According to r2SCAN, Heusler InAu2Ce has a D(E) averaged from about 0.2 eV below to about 0.2 eV above E_F of 0.681 states/eV per atom, an average band velocity magnitude at E_F of 4.825 10⁵ m/s, a spin polarization near the Fermi level of 26.98 % and a largest local spin magnetic moment μ_spin of 0.916 μ_B. At the PET-MAD-S 1.6 (machine-learned potential) level, trigonal ZrSi5C4Ge2 [P3m1] shows a formation enthalpy of 0.1 eV per atom. At the PBEsol level, orthorhombic In4PNSb2 [Amm2] shows a formation enthalpy of 0.1 eV per atom. According to PBEsol, tetragonal AgAlTi2 [P4/mmm] has a formation enthalpy of -0.2 eV per atom. At the HSE06 level, cubic Cs6OTe2 [Fm-3m] shows a calculated lowest direct band-gap energy E_dir of 2.357 eV. According to PET-OMat-S (machine-learned potential), TaIrCu4 [F-43m] has an average volume per atom of 13 Å3/atom. At the WC level, tetragonal PbHgCu2S4 [I-42m] shows a D(E) averaged from about 0.2 eV below to about 0.2 eV above E_F of 0.277 states/eV per atom. At the r2SCAN level, trigonal Ni2ZrP2 [P-3m1] shows a phonon-limited basal-plane resistivity at 300 K of 20.60 μΩ cm, a ρ_c (phonon-limited, 300 K) of 16.93 μΩ cm, a dimensionless electron–phonon coupling λ_el-ph of 0.454 and an electronic mean free path at T = 300 K of 5.064 nm. At the PET-OMat-S (machine-learned potential) level, rhombohedral LaKS2 [R-3m] (ε_[1-100] = +3%, uniaxial) shows a minimum optical phonon frequency ω_min at the Γ point (imaginary modes negative) of 83.09 1/cm. According to PET-OMat-S (machine-learned potential), BiO2 [C2/c] (-1.6% uniaxial strain along [100]) (remark: without LO-TO splitting) has a highest phonon wavenumber at q = 0 (without LO–TO splitting) of 636 1/cm. According to HISS, tetragonal ZrTe [P4/nmm] ((001)-plane biaxial strain: -1.2%) has a calculated band-gap energy of 0.0 eV. According to r2SCAN, cubic Pd [Fm-3m] has a lattice constant a of 3.909 angstrom, a mass density of 11.84 g/cm³, a mean nearest-neighbour distance of 2.764 angstrom, a distance from palladium to the closest atom in its first coordination shell of 2.764 angstrom and a maximum first-shell Pd–neighbour separation r_max of 2.764 angstrom. In experiments on it, a = 3.89 Å (synthetic) and the density is 12 g/cm³ (cubic, 293 K). According to HSE06, orthorhombic AlInPAs [Pmm2] ((001)-plane biaxial strain: +1%) has a calculated lowest direct band-gap energy E_dir of 1.852 eV. At the HSE06+D3 level, orthorhombic CClF3 [Cmc21] (at 4 GPa) shows a lattice constant a of 6.605 angstrom, a b of 9.004 angstrom, a c of 4.392 angstrom, a mass density of 2.656 g/cm³, a mean nearest-neighbour distance of 1.409 angstrom and a distance from fluorine to the closest atom in its first coordination shell of 1.331 angstrom. According to r2SCAN+D3(BJ)-ATM, orthorhombic Ga4InP5 [Imm2] has a conduction-band effective mass of 0.33 m0. At the N12 level, tetragonal BiZrLa [P4/nmm] shows a calculated band-gap energy of 0.0 eV. At the r2SCAN+D4 level, triclinic BiIn3Sb4O12 [P1] (remark: doubtful: it includes the strain energy of another functional's geometry) shows a formation enthalpy of -1.5 eV per atom. According to HSE06, tetragonal Mg4SeTe3 [I-42m] ((001)-plane biaxial strain: -0.8%) has a calculated lowest direct band-gap energy E_dir of 3.107 eV. At the PET-OMat-S (machine-learned potential) level, monoclinic InRbI2 [C2/c] shows a G_H of 4.00 GPa, an E_VRH of 10.17 GPa, a maximum zone-centre vibrational frequency of the computational cell of 82.05 1/cm, a Hill-averaged Poisson ratio of 0.270, a v_L (polycrystal) of 1.807 km s⁻¹ and a shear sound speed (polycrystalline) of 1.014 km s⁻¹. At the HISS level, MgPbSeS [P1] shows a calculated band-gap energy of 2.5 eV. According to r2SCAN, orthorhombic AuLaSrSTe2 [Cmcm] ((001)-plane biaxial strain: +0.8%) has a strain energy per atom of 1.022 meV per atom and a mean in-plane stress (negative in compression) of 0.687 GPa. According to r2SCAN+rVV10, ZrMnCoGe [F-43m] (+3% biaxial strain in the (001) plane) has a strain energy per atom of 27.53 meV per atom and a mean in-plane stress (negative in compression) of 10.53 GPa. According to PET-OMAD-S (machine-learned potential), AlTa3C2 MAX phase has an average volume per atom of 13 Å3/atom. Measurements on AlTa3C2 (P63/mmc) find a volume of 13.18 Å³/atom (293 K, diffraction). At the PET-OMat-S (machine-learned potential) level, RbNaGa2Si2 [P4mm] shows a G_H of 8.88 GPa, an E_VRH of 22.14 GPa, a second-order elastic constant C11 of 36.61 GPa, a second-order elastic constant C12 of 15.34 GPa, a second-order elastic constant C13 of 6.24 GPa and a second-order elastic constant C33 of 16.51 GPa. According to PBEsol, tetragonal Al3P2As [I-4m2] has a static ε_r of 11. At the PBEsol level, cubic ZrScF6 [Fm-3m] (remark: without LO-TO splitting) shows a highest phonon wavenumber at q = 0 (without LO–TO splitting) of 534 1/cm. According to r2SCAN, orthorhombic AgMgCsSe2 [Cmme] has a conduction-band effective mass of 0.38 m0. At the HSE06 level, tetragonal CuPd2Nb [P4/mmm] shows a calculated band-gap energy of 0.0 eV. At the r2SCAN level, Na2Ag2TiS4 [C222] shows a minimum optical phonon frequency ω_min at the Γ point (imaginary modes negative) of -49.48 1/cm, an average high-frequency dielectric constant of 4.737 and a directionally averaged long-wavelength refractive index of 2.176. According to MS-PBEl, MgGa2S3Se [P1] (remark: doubtful: the cell isn't fully relaxed) has an average volume per atom of 24 Å3/atom. According to rSCAN, MgBeGe2As4 [I-4] has an orientationally averaged effective hole mass (harmonic average) of 0.206 m0. At the PBEsol level, hexagonal SnZr6Ag [P-6m2] shows a minimum optical phonon frequency ω_min at the Γ point (imaginary modes negative) of 66.38 1/cm.